We ran PBE on Ge5C in I-4m2 and found that its theoretical band gap is 0.00 eV. When Na4HCl3 in Pm-3m is calculated with PBEsol, the bulk modulus is 25 GPa. Experimentally, AgInO2 (3-layer polytype, R-3m) has a highest zone-centre phonon of 614 cm⁻¹ (powder, Raman). When 2H-AgInO2 in P63/mmc is calculated with PBEsol (remark: without LO-TO splitting), the highest zone-center phonon is 640 cm⁻¹. Experiment gives PbTe (Fm-3m) a Poisson's ratio of 0.28 (300 K, from measured sound speeds, ultrasonic pulse-echo), a longitudinal speed of sound of 2910 m/s (300 K, ultrasonic pulse-echo), a transverse speed of sound of 1600 m/s, or 1.6 km/s (NaCl type) and a Debye temperature of 125 K (cubic, single crystal). When B1 PbTe is calculated with PET-OMAD-S (machine-learned potential), the Poisson's ratio (Hill average) is 0.285, the longitudinal speed of sound in a polycrystal is 2.816 km/s, the transverse speed of sound in a polycrystal is 1.543 km/s and the elastic Debye temperature is 159.1 K. When cubic Rb2Se is calculated with r2SCAN, the electron effective mass is 0.33 electron masses. Measurements on NaInS2 (R-3m) find a band gap of 2.3 eV. When NaInS2 in C2/m is calculated with HSE06@PBE, the theoretical band gap is 2.76 eV. We ran PBE0 on Al2AsP in P-4m2 (remark: doubtful: it includes the strain energy of another functional's geometry) and found that its energy of mixing from AlAs and AlP in the F-43m structure is 8.515 meV/atom. When AlWZrC in P6_3mc (on the lattice of NbWAlC) is calculated with WC, the density of states within about 0.2 eV of the Fermi level is 0.452 states/eV per atom. When rutile-type OsO2 (+3% biaxial strain in the (001) plane, other dimensions held) is calculated with PBEsol, the resistivity times mean free path, ρλ (along c) is 12.69 10⁻¹⁶ Ω m², the energy relative to the unstrained cell is 34.73 meV/atom and the mean in-plane stress, positive in tension is 16.16 GPa. We ran PBEsol on ordered In0.5Al0.5N in Pmc2_1 and found that its hole mass (harmonic mean over directions) is 0.484 m_e. In experiments on unstrained MgB2 (P6/mmm), the volume is 9.68 Å³/atom (diffraction). When AlB2-type MgB2 (-0.5% uniaxial strain along [11-20]) is calculated with RPBE, the volume is 9.9 Å³ per atom. In experiments on Cu (Fm-3m) at ambient pressure, the shear modulus is 46 GPa (298 K, annealed), the Young's modulus is 129.8 GPa (isotropic) and the C12 is 121 GPa (single crystal, 300 K). In experiments on Cu (cubic, Fm-3m) at ambient pressure, the C11 is 169 GPa (298 K). We ran PBEsol on Cu in Fm-3m (at 1.5 GPa) and found that its density of states within about 0.2 eV of the Fermi level is 0.295 states/eV per atom, its mean Fermi velocity is 10.99 10⁵ m/s, its shear modulus (Hill average) is 60.53 GPa, its Young's modulus (Hill average) is 162.5 GPa, its elastic constant C11 is 213.0 GPa and its elastic constant C12 is 151.6 GPa.